According to rVV10, C3H3N7S3 (P-1) (remark: doubtful) has a me* of 1.26 m_0.
According to GGA-PBEsol, Ba2PbTiO6 (Fm-3m) (+1% biaxial strain in the (001) plane) has a low-frequency dielectric constant of 57.4.
At the LDA level, PdSe (P63/mmc) shows an atomic volume of 17.5 Å³ per atom. When PdSe (P42/mbc) is measured, the volume is 19.50 Å³/atom (153 K, diffraction).
According to r²SCAN, MgZr3C2 (P63/mmc) has an atomic volume of 17.2 Å³ per atom.
According to SevenNet-0 (machine-learned potential), ZrNbPt2Pd4 (P4/mmm) has a VRH shear modulus G of 58.02 GPa, a VRH Young's modulus of 158.9 GPa, an elastic stiffness coefficient c11 of 310.7 GPa, an elastic stiffness coefficient c12 of 152.3 GPa, an elastic stiffness coefficient c13 of 164.0 GPa and an elastic stiffness coefficient c33 of 251.9 GPa.
According to PET-OMat-S (machine-learned potential), Ag2Cu3In5 (P3m1) (remark: without LO-TO splitting) has an ω_max(Γ) of 224 cm-1.
According to r²SCAN, Ru2AgCu3 (Amm2) has an atomic volume of 13.4 Å³ per atom.
At the LDA level, AlAsS4 (I-4) shows a formation energy from the elements of -0.49 eV per atom.
According to MACE-MPA-0 (machine-learned potential), ZnCoC4N4Se4 (I-4) has a bulk elastic modulus of 6 GPa.
According to OFR2, HfTaW2C4 (C2/m) has a formation energy from the elements of -0.44 eV per atom.
At the r²SCAN level, Sr2Zn3Al5 (P-4m2) (+1.5% biaxial strain in the (110) plane) shows an εzz (z normal to the (110) plane) of -1.040 %.
According to GGA-PBEsol, Mg4Ge3Se5Te2 (R3m) has a theoretical minimum vertical band gap of 0.879 eV.
At the r2SCAN+rVV10 level, TiPd6Ge6 (P6/mmm) shows a net spin moment of 0.10 μB per atom.
According to r²SCAN, Cu2InSn (Pmc21) (remark: doubtful) has a DOS within ~0.2 eV of EF of 0.326 states/eV per atom.
At the r²SCAN level, Pt3PdGe4 (Pm) shows a DOS within ~0.2 eV of EF of 0.246 states/eV per atom, a VRH shear modulus G of 62.08 GPa, a VRH Young's modulus of 164.0 GPa, a Poisson's ratio from the Hill-averaged bulk and shear moduli of 0.321, a longitudinal sound velocity vl (polycrystalline) of 4.349 km/s and an isotropic aggregate VS of 2.232 km/s.
According to SG4, Ta2PdPtGe2 (Pmc21) has an atomic volume of 15.6 Å³ per atom.